First-principles data

| formula | space group | system | functional | remark | result | expt. |
|---|---|---|---|---|---|---|
| GaAl2BP4 | Pmm2 | - | PBEsol | - | reciprocal of the direction-averaged inverse hole effective mass 0.299 m₀ | - |
| InScO3 | R32, rhombohedral | - | PBE | doubtful | reciprocal of the direction-averaged inverse hole effective mass 1.496 m₀ | - |
| CrOCl | - | two-dimensional structure | PBE+U | - | reciprocal of the direction-averaged inverse hole effective mass 0.891 m₀; largest local magnetic moment (spin contribution) 2.969 Bohr magnetons | - |
| h-BN | - | ε_biax = +1% in the (0001) plane, all other strains zero | rev-vdW-DF2 | doubtful | reciprocal of the direction-averaged inverse hole effective mass 1.186 m₀ | - |
| CaGe6N8 | Imm2, orthorhombic | - | GLLB-SC | - | reciprocal of the direction-averaged inverse hole effective mass 1.790 m₀ | - |
| Cs2NaYCl6 | P4/mmm | at 8 GPa | LDA | doubtful | reciprocal of the direction-averaged inverse hole effective mass 2.876 m₀ | - |
| defect chalcopyrite In2ZnTe4 | - | at 1.5 gigapascals | PBEsol | - | reciprocal of the direction-averaged inverse hole effective mass 0.161 m₀ | - |
| ceria (CeO2) | - | - | r2SCAN+rVV10 | - | reciprocal of the direction-averaged inverse hole effective mass 1.381 m₀; isotropic shear modulus μ (Hill approximation) 81.12 GPa; VRH Young's modulus 214.0 GPa; elastic stiffness constant C11 367.3 GPa; elastic stiffness constant C12 111.7 GPa | shear modulus = 82.7 GPa (cubic fluorite, ceramic, ultrasonic shear sound speed and XRD density), Young's modulus = 200 GPa (ceramic, 297 K), C11 = 403 GPa (fluorite, single crystal, 298 K), C12 = 105 GPa (Brillouin scattering) |
| GaY4N5 | R-3m, rhombohedral | - | PBEsol | - | reciprocal of the direction-averaged inverse hole effective mass 0.497 m₀ | - |
| cubic double perovskite BiBa2SbO6 | - | - | GLLB-SC | - | reciprocal of the direction-averaged inverse hole effective mass 0.684 m₀ | - |
| ordered Ge1.5Si1.5N4 | C2, monoclinic | (001) in-plane biaxial strain of +3% | PBEsol | doubtful | reciprocal of the direction-averaged inverse hole effective mass 1.335 m₀ | - |
| SnO | Pmn21, orthorhombic | - | rev-vdW-DF2 | - | reciprocal of the direction-averaged inverse hole effective mass 0.884 m₀ | - |
| Al6N5P | Cm | -3% biaxial strain in the (001) plane | PBE | doubtful | reciprocal of the direction-averaged inverse hole effective mass 0.365 m₀ | - |
| Al3P2As | P3m1, trigonal | - | PBEsol+D3(BJ) | - | reciprocal of the direction-averaged inverse hole effective mass 0.312 m₀; isotropic shear modulus μ (Hill approximation) 43.35 GPa; VRH Young's modulus 111.4 GPa; elastic stiffness constant C11 152.9 GPa; elastic stiffness constant C12 57.45 GPa | - |
| ordered Mg0.25Cd0.75O | P-43m, cubic | - | vdW-DF2 | doubtful | reciprocal of the direction-averaged inverse hole effective mass 2.463 m₀ | - |
| ordered Ge0.125Si0.875C | R3m, rhombohedral | ε_biax = +1.6% in the (0001) plane, all other strains zero | PBE | - | reciprocal of the direction-averaged inverse hole effective mass 0.629 m₀; strain-induced change in total energy 9.405 meV per atom; average in-plane normal stress (+ tensile, − compressive) 8.488 GPa | - |
| NbInBa2O6 | P4/mmm, tetragonal | (001) in-plane biaxial strain of -1% | vdW-DF2 | doubtful: the gap is so narrow that the bands may be inverted | reciprocal of the direction-averaged inverse hole effective mass 0.655 m₀ | - |
| Ga3AlPAs3 | Cm | +2.4% biaxial strain in the (010) plane, other dimensions held | PBEsol | - | reciprocal of the direction-averaged inverse hole effective mass 0.109 m₀; strain-induced change in total energy 13.13 meV per atom; average in-plane normal stress (+ tensile, − compressive) 3.906 GPa | - |
| Li2MgSiS4 | Pmn21, orthorhombic | - | r2SCAN+D4 | doubtful | reciprocal of the direction-averaged inverse hole effective mass 1.453 m₀ | - |
| In2Sc2YN5 | Immm, orthorhombic | (001) in-plane biaxial strain of -0.8% | PBE | - | reciprocal of the direction-averaged inverse hole effective mass 0.480 m₀; strain-induced change in total energy 1.920 meV per atom; average in-plane normal stress (+ tensile, − compressive) -3.035 GPa | - |
| SnGe3Se4 | Pm | +2% uniaxial strain along [100], other dimensions held | r2SCAN | doubtful | reciprocal of the direction-averaged inverse hole effective mass 0.414 m₀ | - |
| rutile-type SiO2 | - | - | PBE | doubtful: the differences between the cells may be largely numerical noise or rounding | reciprocal of the direction-averaged inverse hole effective mass 1.270 m₀ | - |
| ordered Ge0.5Sn2.5N4 | I-4, tetragonal | - | r2SCAN | doubtful | reciprocal of the direction-averaged inverse hole effective mass 1.684 m₀ | - |
| Cd2Zn3Te5 | R3m | - | rSCAN | - | reciprocal of the direction-averaged inverse hole effective mass 0.265 m₀ | - |
| ordered Ba0.5Ca0.5O | P-6m2, hexagonal | - | PBEsol | - | reciprocal of the direction-averaged inverse hole effective mass 0.848 m₀; isotropic shear modulus μ (Hill approximation) 35.57 GPa; VRH Young's modulus 94.11 GPa; elastic stiffness constant C11 142.3 GPa; elastic stiffness constant C12 71.02 GPa | - |
| ReWNbS6 | - | two-dimensional structure | GLLB-SC | doubtful | reciprocal of the direction-averaged inverse hole effective mass 4.944 m₀ | - |
| Cd5MgS6 | Cm | - | GLLB-SC | - | reciprocal of the direction-averaged inverse hole effective mass 0.460 m₀ | - |
| GeTiO4 | F-43m, cubic | fixed GeSiO4 cell | r2SCAN | doubtful | reciprocal of the direction-averaged inverse hole effective mass 2.334 m₀ | - |
| ordered WS1.2Se0.8 | Cm, monoclinic | (001) in-plane biaxial strain of -0.8% | GFN1-xTB (tight binding) | - | reciprocal of the direction-averaged inverse hole effective mass 0.637 m₀; strain-induced change in total energy 0.940 meV per atom; average in-plane normal stress (+ tensile, − compressive) -1.090 GPa | - |
| MgZn3O4 | P3m1 | -2.4% biaxial strain in the (0001) plane | PBEsol | - | reciprocal of the direction-averaged inverse hole effective mass 0.770 m₀; strain-induced change in total energy 9.706 meV per atom; average in-plane normal stress (+ tensile, − compressive) -5.377 GPa | - |
| TiBa3O5 | I4/mcm, tetragonal | (110) in-plane biaxial strain of +1% | vdW-DF2 | doubtful | reciprocal of the direction-averaged inverse hole effective mass 1.351 m₀ | - |
| CdPbPF | P4/nmm, tetragonal | - | r2SCAN+rVV10+SOC | - | reciprocal of the direction-averaged inverse hole effective mass 0.619 m₀; elastic stiffness constant C11 118.8 GPa; elastic stiffness constant C12 40.12 GPa; elastic stiffness constant C13 44.69 GPa; elastic stiffness constant C33 77.81 GPa | - |